DFT results

VNbO4 [Cmmm, no. 65] ((010) biaxial strain, ε∥ = +2%, ε⊥ = 0) was studied in PBE, where its magnetic moment equals 0.3 μB/atom.
GaAl2N3 [Cm, no. 8] (-3.6% [100] uniaxial strain) was studied in HSE06@PBE, where its calculated band gap equals 4.5 eV. Experimentally, GaAl2N3 (alloy, P63mc) has a band gap of 4.87 eV (film, optical transmittance and reflectance).